Experimentally, unstrained GdH3 (P-3c1) has a volume of 10.13 Å³/atom (diffraction). Calculations on hexagonal GdH3 [P6_3/mmc, no. 194] (+1% biaxial strain in the (0001) plane) with DFT (r2SCAN) yield an atomic volume of 10.2 A^3/atom.